Calculated properties

TiCuAl2 in P4/mmm, on the lattice of CoCuAl2; PBEsol; average nearest-neighbor distance: 2.499 Å; mean distance between the titanium site and the 8 closest atoms: 2.499 Å
InGaSe2 in P-6m2; PET-OMAD-S+D3(BJ) (machine-learned potential); cell volume per atom: 25.0 A^3/atom
NbMoO4 in C2/m, +1.2% biaxial strain in the (010) plane; r²SCAN; calculated electronic band gap: 0.00 eV
FeNbTe4 in P2/m; LDA; density of states N(E) averaged over approximately EF ± 0.2 eV: 0.694 states/eV per atom; spin polarisation near the Fermi level: -22.92 %; largest on-site spin moment: 1.244 μ_B
monoclinic HfO2 in P21/c, +3% uniaxial strain along [100]; SevenNet-l3i5 (machine-learned potential); E_strained − E_unstrained: 7.526 meV atom⁻¹; σ (uniaxial, tension positive): 7.088 GPa
AlPO4 in I-4, +2.4% uniaxial strain along [110]; PBEsol; lattice parameter c: 7.379 Å; calculated density: 2.093 g cm⁻³; average nearest-neighbor distance: 1.567 Å; shortest center-to-vertex distance in the O coordination polyhedron: 1.532 Å; longest O bond length in the first coordination shell: 1.533 Å; mean ε_trans: -0.062 % [lab value: unstrained AlPO4 (phase not stated): density 2.59 g/cm³ (288 to 298 K)]
AuBiZr2O6 in P4/mmm, at 1.5 GPa; SevenNet-0 (machine-learned potential); cell volume per atom: 14.1 A^3/atom
Li3NbO8 in I-42m; PBEsol (remark: without LO-TO splitting); highest phonon wavenumber at q = 0 (without LO–TO splitting): 913 cm^-1
TiTaCo3Al3 in Pmm2; MACE-MPA-0 (machine-learned potential); formation enthalpy: -0.27 eV/atom
Sr3Mn2SbO8 in Pmm2; PBE+U; net magnetic moment μ: 0.50 Bohr magnetons per atom
Ga2SeS in P63mc, -1% uniaxial strain along [1-100]; mBJ; electron band mass: 0.54 m0
EuCoC4 in Pbam; PBE+U; cell volume per atom: 10.9 A^3/atom
Hf3ZrO8 in Amm2, -2.4% uniaxial strain along [010], other dimensions held; PBE; calculated direct band gap: 4.452 eV
NbTaCSi in R3m, at 10 GPa; PET-OMAD-S (machine-learned potential); cell volume per atom: 13.2 A^3/atom
Sr2TiNbO6 in P4/mmm, -1% biaxial strain in the (001) plane; rev-vdW-DF2; density of states N(E) averaged over approximately EF ± 0.2 eV: 0.196 states/eV per atom
TiTaN in Cmmm, +5.4% shear strain between [100] and [001]; PBE; average nearest-neighbor distance: 2.070 Å; shortest center-to-vertex distance in the Ta coordination polyhedron: 2.091 Å; longest Ta bond length in the first coordination shell: 2.171 Å
LuW6Sn6 in P6/mmm; PET-OMat-S (machine-learned potential); min. optical phonon freq. at Γ (imag. as negative): 42.62 cm^-1
K2HF in P4/mmm; WC (remark: doubtful); electron band mass: 0.75 m0
SnGe2SiO8 in Cmm2; vdW-DF-cx (remark: doubtful: it includes the strain energy of another functional's geometry); formation enthalpy: -1.86 eV/atom
Li2HfMoO6 in R3, +0.8% biaxial strain in the (0001) plane; revPBE; E_strained − E_unstrained: 1.277 meV atom⁻¹; average of the two in-plane principal stresses (tension taken as positive): 2.062 GPa
Sr in Im-3m; PBE; density of states N(E) averaged over approximately EF ± 0.2 eV: 1.293 states/eV per atom; ⟨ρλ⟩ (orientational average): 32.12 10⁻¹⁶ Ω m²
Y3AlN4 in R-3m; LAK (remark: doubtful: it includes the strain energy of another functional's geometry); formation enthalpy: -1.54 eV/atom
PbMoCSn in Pmm2; PBEsol; calculated density: 8.614 g cm⁻³; average nearest-neighbor distance: 2.289 Å; lattice constant a: 3.080 Å; b: 3.108 Å; lattice parameter c: 8.736 Å; mean distance between the lead site and the 4 closest atoms: 3.022 Å
Fe5Co2 in Fmmm; MACE-MPA-0 (machine-learned potential); min. optical phonon freq. at Γ (imag. as negative): 63.64 cm^-1
HfGeSi2O8 in Pm; mBJ; calculated direct band gap: 3.686 eV
LiBiTiSnO6 in R3, +0.75% uniaxial strain along [11-20]; PBEsol; calculated direct band gap: 2.287 eV
Ta2NbN3 in P-62m, +3% uniaxial strain along [0001]; PBE; density of states N(E) averaged over approximately EF ± 0.4 eV: 0.115 states/eV per atom
Co2SiGe in P4/mmm, -2% uniaxial strain along [110]; PBEsol; lattice constant a: 4.036 Å; lattice parameter c: 2.774 Å; calculated density: 8.046 g cm⁻³; average nearest-neighbor distance: 2.448 Å; shortest center-to-vertex distance in the Co coordination polyhedron: 2.448 Å; longest Co bond length in the first coordination shell: 2.448 Å
Ba3Ti2SnO9 in Pmm2, +4.5% uniaxial strain along [010], other dimensions held; PBEsol; E_strained − E_unstrained: 20.60 meV atom⁻¹; σ (uniaxial, tension positive): 10.70 GPa
Ti2TaPd3Ge3 in Amm2, +1.5% biaxial strain in the (100) plane; r²SCAN; density of states N(E) averaged over approximately EF ± 0.2 eV: 0.475 states/eV per atom; E_strained − E_unstrained: 5.092 meV atom⁻¹; average of the two in-plane principal stresses (tension taken as positive): 3.342 GPa
NaSbTe2 in R-3m; PBE; calculated direct band gap: 1.081 eV [lab value: NaSbTe2 (alloy, Fm-3m): band gap 0.47 eV]
CsPbBrI2 perovskite in P4/mmm; PET-MAD-S 1.6 (machine-learned potential); formation enthalpy: -1.41 eV/atom